Benchmark for Ga2(HPO3)3·4H2O (P21)

Volume: calculated: r2SCAN meta-GGA 10.06 Å³/atom | lab: 10.00 Å³/atom (293 K, diffraction)